Simulation summary

[r²SCAN] MgHg2Be3S6 in Cm: density = 4.702 g/cm³, mean distance to the nearest neighbour = 2.204 Å, lattice constant a = 19.74 Å, lattice constant b = 3.690 Å, lattice constant c = 6.253 Å, β of the conventional cell = 90.19 °
[HSE] PbHg2ZnSe4 in Pm: density = 7.011 g/cm³, mean distance to the nearest neighbour = 2.604 Å, lattice constant a = 7.456 Å, lattice constant b = 4.272 Å, lattice constant c = 7.399 Å, β of the conventional cell = 95.98 °
[r²SCAN] L12 MnNi3, uniaxially strained by +2% along [110]: density = 8.510 g/cm³, mean distance to the nearest neighbour = 2.507 Å, shortest distance from Mn to its first shell of neighbours = 2.507 Å, longest distance from Mn to its first shell of neighbours = 2.559 Å, mean transverse strain = -0.524 %
[r²SCAN] CsCaScF6 in P-6: density = 4.431 g/cm³, mean distance to the nearest neighbour = 2.314 Å, lattice constant a = 6.540 Å, lattice constant c = 3.358 Å, mean distance from the Cs site to its 9 nearest neighbours = 2.917 Å
[r²SCAN] ordered Al0.25In0.75N in P-43m: density = 6.272 g/cm³, mean distance to the nearest neighbour = 2.008 Å, lattice constant a = 4.837 Å, mean distance from Al to its 4 nearest neighbours = 1.916 Å, mean distance from In to its 4 nearest neighbours = 2.160 Å
[r²SCAN] ZrRuFeSn in F-43m, uniaxially strained by +0.8% along [110]: density = 9.555 g/cm³, mean distance to the nearest neighbour = 2.736 Å, shortest distance from Ru to its first shell of neighbours = 2.737 Å, longest distance from Ru to its first shell of neighbours = 2.755 Å, mean transverse strain = -0.204 %
[r²SCAN] RbGaGeBr6 in P312: density = 3.660 g/cm³, mean distance to the nearest neighbour = 2.682 Å, lattice constant a = 6.980 Å, lattice constant c = 7.605 Å, mean distance from the Ga site to its 6 nearest neighbours = 2.555 Å
[r²SCAN] Ta2Ni3Ir in R-3m: density = 15.06 g/cm³, mean distance to the nearest neighbour = 2.527 Å, lattice constant a = 4.738 Å, lattice constant c = 12.43 Å, mean distance from the Ir site to its 6 nearest neighbours = 2.482 Å
[r²SCAN] HfZr4Ag in P4/mmm: density = 8.169 g/cm³, mean distance to the nearest neighbour = 3.103 Å, lattice constant a = 3.193 Å, lattice constant c = 12.99 Å, mean distance from the Ag site to its 12 nearest neighbours = 3.084 Å
[r²SCAN] Lu2Si2O7 in C2/m: density = 6.201 g/cm³, mean distance to the nearest neighbour = 1.734 Å, lattice constant a = 6.769 Å, lattice constant b = 8.855 Å, lattice constant c = 4.734 Å, β of the conventional cell = 102.0 ° [lab value: density = 6.23 g/cm³ (thortveitite type, monoclinic), a = 6.762, b = 8.835, c = 4.711 Å (293 K, X-ray diffraction, on the paper's own axes)]
[r²SCAN] SrPtGe3 in I4mm: density = 8.068 g/cm³, mean distance to the nearest neighbour = 2.665 Å, lattice constant a = 4.515 Å, lattice constant c = 10.11 Å, mean distance from the Sr site to its 17 nearest neighbours = 3.420 Å [lab value: a = 4.486, c = 10.136 Å (X-ray powder diffraction)]
[r²SCAN] Ba2ZnO3 in Immm: density = 6.317 g/cm³, mean distance to the nearest neighbour = 2.371 Å, lattice constant a = 3.459 Å, lattice constant b = 5.320 Å, lattice constant c = 11.09 Å, mean distance from the Ba site to its 6 nearest neighbours = 2.695 Å
[r²SCAN] In2BiP in P-4m2: density = 6.162 g/cm³, mean distance to the nearest neighbour = 2.686 Å, mean distance from P to its 4 nearest neighbours = 2.628 Å, mean distance from Bi to its 4 nearest neighbours = 2.860 Å
[r²SCAN] Ga2InN2As in P3m1: density = 6.062 g/cm³, mean distance to the nearest neighbour = 2.101 Å, lattice constant a = 3.563 Å, lattice constant c = 8.898 Å, mean distance from the In site to its 4 nearest neighbours = 2.179 Å
[r²SCAN] HfScCu in P4/mmm: density = 8.400 g/cm³, mean distance to the nearest neighbour = 2.817 Å, lattice constant a = 3.165 Å, lattice constant c = 11.32 Å, mean distance from the Sc site to its 13 nearest neighbours = 3.081 Å
[r²SCAN] In2TaNbO8 in P2: density = 7.226 g/cm³, mean distance to the nearest neighbour = 1.959 Å, lattice constant a = 4.850 Å, lattice constant b = 5.798 Å, lattice constant c = 5.162 Å, β of the conventional cell = 91.18 °
[r²SCAN] K2AgRhF6 in Fm-3m: density = 4.213 g/cm³, mean distance to the nearest neighbour = 2.231 Å, lattice constant a = 8.596 Å, mean distance from K to its 12 nearest neighbours = 3.044 Å
[rVV10] WPt2Se4Te2 in C2/m: density = 8.702 g/cm³, mean distance to the nearest neighbour = 2.610 Å, lattice constant a = 6.869 Å, lattice constant b = 11.38 Å, lattice constant c = 5.594 Å, β of the conventional cell = 92.53 °
[r²SCAN] NiZnAl in Imma: density = 5.681 g/cm³, mean distance to the nearest neighbour = 2.437 Å, lattice constant a = 5.175 Å, lattice constant b = 5.884 Å, lattice constant c = 5.801 Å, mean distance from the Al site to its 10 nearest neighbours = 2.661 Å
[r²SCAN] CoAg5 in Cmmm (remark: not the ground state): density = 10.02 g/cm³, mean distance to the nearest neighbour = 2.811 Å, lattice constant a = 3.932 Å, lattice constant b = 12.30 Å, lattice constant c = 4.099 Å, mean distance from the Ag site to its 12 nearest neighbours = 2.864 Å
[GGA-PBEsol] In2BP3 in Imm2: density = 4.652 g/cm³, mean distance to the nearest neighbour = 2.173 Å, lattice constant a = 3.741 Å, lattice constant b = 11.43 Å, lattice constant c = 5.566 Å, mean distance from the In site to its 4 nearest neighbours = 2.519 Å
[r²SCAN] Ba2La2O2SeS2 in C2/m: density = 4.985 g/cm³, mean distance to the nearest neighbour = 2.524 Å, lattice constant a = 13.89 Å, lattice constant b = 4.268 Å, lattice constant c = 9.894 Å, β of the conventional cell = 124.3 °
[r²SCAN] NbNi4 in I4/m: density = 9.260 g/cm³, mean distance to the nearest neighbour = 2.497 Å, lattice constant a = 5.751 Å, lattice constant c = 3.554 Å, mean distance from the Nb site to its 12 nearest neighbours = 2.568 Å
[r²SCAN] Ag3Au in P63/mmc: density = 12.43 g/cm³, mean distance to the nearest neighbour = 2.899 Å, lattice constant a = 5.803 Å, lattice constant c = 4.768 Å, mean distance from Au to its 12 nearest neighbours = 2.908 Å, mean distance from Ag to its 12 nearest neighbours = 2.908 Å